Calculated properties

In₂Te₅ (diindium pentatelluride) in C2/m was studied in r²SCAN+rVV10, where its sliding barrier ΔE_slide equals 4.02 meV/Å^2 and its interlayer slip barrier (harder-to-shear interface if there are two) equals 4.02 meV/Å^2.
The (0001) surface of Pb4SnTeS4 in R3m was studied in r2SCAN meta-GGA, where its surface energy γ equals 0.23 J m⁻².
Within DD-r²SCANH with spin-orbit coupling, tetragonal silver indium sulfide is found to have a DD-r²SCANH E_g(min. direct) − E_g(fundamental) of 0.00 eV.
Within r2SCAN meta-GGA, BiSc6O12 in R-3 is found to have an elongation of the Wulff shape of 1, an equilibrium crystal shape (ECS) flatness of 1.06, a weighted surface energy γ̄ (Wulff shape) of 0.896 J m⁻² and a formation energy at a particle size of 5 nm of -3.057 eV/atom.
Within r2SCAN meta-GGA, Y₃Zr₄N₈ in C2/m is found to have an atomic volume of 13.8 A^3/atom.
Within HSE06 hybrid DFT, Cu₂ZnSiSeS₃ in Cm is found to have a heat of formation of -0.66 eV/atom.
Within RPBE, the (100) GdTiO₃ surface in Pnma is found to have an energy of hydrogen adsorption with the revised Perdew–Burke–Ernzerhof (RPBE) functional of -0.82 eV, an energy of nitrogen adsorption with the revised Perdew–Burke–Ernzerhof (RPBE) functional of -1.58 eV and a hydrogen adsorption energy minus nitrogen adsorption energy calculated with the RPBE functional of 0.76 eV.
NaC₅H₂O₅N₃·2H₂O in P2₁/m was studied in HSE06 hybrid DFT, where its atomic volume equals 11.4 A^3/atom. As measured, it has a volume of 10.46 Å³/atom (295 K, diffraction).
Ba₃Ti₂O₇ in I4/mmm was studied in HSE06 hybrid DFT, where its atomic volume equals 14.1 A^3/atom.
Within r2SCAN meta-GGA, UIr₃ in Pm-3m is found to have a calculated energy band gap of 0.00 eV. Experiment gives it a band gap of 0 eV (AuCu3 type, a metal, no gap).
Within r2SCAN meta-GGA, Nb2RhGa3 in P63/mmc is found to have an atomic volume of 15.2 A^3/atom.
Within DD-RSH-CAM with spin-orbit coupling, BaV2O6 in C222 is found to have a calculated energy band gap of 6.23 eV.
the (10-13) Gd₃Ni₇B₂ surface in P6₃/mmc was studied in r2SCAN meta-GGA, where its surface energy γ equals 1.73 J m⁻².
the (011) SrZn₂ surface in Imma was studied in r2SCAN meta-GGA, where its r2SCAN molecular adsorption energy of CH₄ equals -0.13 eV.
Mo₄Cr₃ in I4/mmm was studied in r2SCAN meta-GGA, where its maximum local moment m_max equals 2.21 Bohr magnetons, its saturation magnetization equals 0.00 T, its magnitude of the spin polarization at the Fermi level equals 0.00 % and its energy by which FM order is favored over the best competing order equals -140 meV per magnetic atom.
the (100) Cu₂SnSe₂S surface in Cmc2₁ was studied in r²SCAN+rVV10, where its electron affinity χ from a semilocal functional equals 4.77 eV and its ionisation potential from a semi-local functional equals 4.83 eV.
Interstitial Cl in HgCd2Te3 in Cc was studied in r²SCAN+rVV10, against HSE06's band edges, where its donor energy level below the bottom of the conduction band equals 0.39 eV, its acceptor energy level E_A measured from the top of the valence band equals 0.62 eV and its ionization energy of the deepest defect level, measured from the nearer band edge equals 0.39 eV.
Gd₄SiS₃ in I4/mmm was studied in HSE06 hybrid DFT, where its calculated energy band gap equals 0.00 eV.
Within a search for surface states (r²SCAN), ordered Sc₀.₅Ga₀.₅N in Pna2₁ (remark: may differ on a face or cut of like energy) is found to have a calculated extension of empty surface states into the gap from the conduction band edge of 0.82 eV, a calculated band gap narrowing due to occupied surface states of 0.36 eV and a calculated total extent of surface states into the band gap of 1.17 eV.
GeTeSe in P2₁/m was studied in r²SCAN+rVV10, where its atomic volume equals 27.0 A^3/atom.
Within r²SCAN+rVV10, C₄H₆O₂N₄ in Cmcm is found to have a bulk modulus B of 21 GPa.
Within r2SCAN meta-GGA, Ta₈Nb₈C₆F in P3m1 (non-spin-polarized) is found to have a ρ_calc of 11.21 g/cc, an energy of cohesion of 7.50 eV/atom and a Fermi-level density of states of 0.658 per eV per atom.
Hg₃O₂Cl₂ in P2₁/c was studied in r2SCAN meta-GGA, where its magnetic moment per atom equals 0.00 Bohr magnetons per atom.
Si₂Te in Cmcm (face: (1 0 0)) was studied in r²SCAN+D4, where its weighted surface energy γ̄ (Wulff shape) equals 0.29 J m⁻², its relative area of the most exposed facet family in the Wulff construction equals 73 %, its equilibrium crystal shape (ECS) flatness equals 4.35, its elongation of the Wulff shape equals 1.28, its sphericity Ψ of the equilibrium particle shape equals 0.61 and its formation energy at a particle size of 5 nm equals 0.091 eV/atom.